## scandium orthoaluminate (R3c)
r2SCAN+rVV10 results
enthalpy of formation: -3.60 eV/atom

## ZrHfN2(110) slab (P4/mmm), 6.8 Å thick layer
rVV10 results
E_vac − E_F: 2.81 eV

## rhombohedral elemental antimony(11-20) slab (R-3m), 6.6 Å thick layer
PBE results
electron affinity (EA): 4.40 eV

## In3PAsSb(010) slab (Cm), 4.4 Å thick layer
LDA results
remark: doubtful: it includes the strain energy of another functional's geometry
surface energy: 0.51 J m-2

## Heusler InCu2Lu
PBEsol results
cell volume per atom: 16.8 Å3/atom
measured: volume = 17.24 Å³/atom (diffraction)

## ZnMgH4Se2O10 (P-1)
MACE-MPA-0 (machine-learned potential) results
enthalpy of formation: -1.32 eV/atom

## cubic Laves phase Ru2La
r2SCAN results
remark: doubtful: it includes the strain energy of another functional's geometry
enthalpy of formation: -0.12 eV/atom

## trimagnesium diphosphide(11-20) slab (P-3m1), 12.4 Å thick layer
PBEsol results
avg. NN distance r_NN: 2.555 Å
separation of the film's two opposite outermost atomic planes: 10.52 Å
shortest interatomic distance: 2.500 Å

## Bi2Sb2S3Te3, neutral Te vacancy (site 2 of 3) in a sheet, 20-atom simulation cell
PBE results
remark: doubtful
E_vac − E_F: 5.31 eV

## Hf2TeSe3 (P-3m1), ultrathin sheet, 1L
LDA results
remark: doubtful
density of states within about 0.2 eV of the Fermi energy: 0.118 states/eV per atom

## Ge2SSe (Pmc21), sheet, 2 layers
LDA results
remark: doubtful
electron affinity (EA): 3.75 eV

## Ta2O5 (Pmmn), (010) surface, 6.5 Å film
r2SCAN results
valence band maximum below the vacuum level: 5.87 eV

## Ga3Al2As3Sb2 (I-4m2), (100) surface, 4.2 Å film
PBE results
surface energy: 0.43 J m-2

## FeB-type lanthanum monosilicide(010) slab (Pnma), 8.0 Å thick layer
WC results
E_vac − E_F: 2.56 eV

## CuNiTi(110) slab (I4mm), 8.9 Å thick layer
PBE results
E_vac − E_F: 4.49 eV

## antiperovskite lithium oxide bromide, neutral O vacancy, vs. pure elements, 40 atoms/cell
LDA results
remark: doubtful: it includes the strain energy of another functional's geometry
energy of formation: 6.79 eV

## CdMg2K3F9 (P-3m1)
r2SCAN results
CBM effective mass: 0.63 m_0

## Nb2LiNaO6 (R3)
r2SCAN results
bulk modulus B_0: 87 GPa

## GaAlNP (P3m1), (11-20) surface, 3.5 Å film
PBEsol results
electron affinity (EA): 3.18 eV

## In4TeSe2S (Cm)
PBE results
directionally averaged hole effective mass (harmonic mean): 0.205 m_0

## aluminium, neutral monovacancy, 27-atom simulation cell
PBE results
remark: doubtful
density of states within about 0.4 eV of the Fermi energy: 0.371 states/eV per atom

## Sb4SeTe5, ultrathin sheet
r2SCAN results
valence band maximum below the vacuum level: 5.08 eV

## Pb2Ge2SSeTe2 (Pmm2)
r2SCAN results
remark: doubtful: it includes the strain energy of another functional's geometry
enthalpy of formation: -0.28 eV/atom

## WSeTe, Bi substitutional on W in a sheet, 1 out of 12
PBEsol results
computed energy gap between occupied and unoccupied states: 0.000 eV

## Cd2Hg2SeTe3 (R3m), Sb substituting for Hg (next to 4 Te), 1 in 8
PBE results
substitution energy: 1.10 eV

## titanium(IV) selenide, Bi substitutional on Ti in a sheet, dopant: Bi, 8.33%
GFN1-xTB (tight binding) results
density of states within about 0.4 eV of the Fermi energy: 0.952 states/eV per atom

## AlGa2PAs2(11-20) slab (P3m1), 8.0 Å thick layer
PBE results
avg. NN distance r_NN: 2.411 Å
separation of the film's two opposite outermost atomic planes: 6.637 Å
shortest interatomic distance: 2.339 Å

## In2GaN3 (Cmc21)
PBE results
cell volume per atom: 14.5 Å3/atom

## GaIn3N4 (Pm), neutral In-on-Ga antisite (site 2 of 2), 32-atom simulation cell
PBE+D3(BJ) results
computed energy gap between occupied and unoccupied states: 0.000 eV

## dinickel germanide(001) slab (Pnma), 3.6 Å thick layer
SevenNet-0 (machine-learned potential) results
surface energy: 1.57 J m-2

## ZrHf3O8 (Pmm2), Sc substitutional on Hf (site 1 of 2), 1 out of 6
revPBE results
remark: doubtful: it includes the strain energy of another functional's geometry
substitution energy: 2.62 eV

## Ga3AlP3As (Amm2)
PBEsol0 results
remark: doubtful: it includes the strain energy of another functional's geometry
ΔH_mix relative to Ga4P3As (Amm2) and Al4P3As (Amm2): -1.652 meV atom⁻¹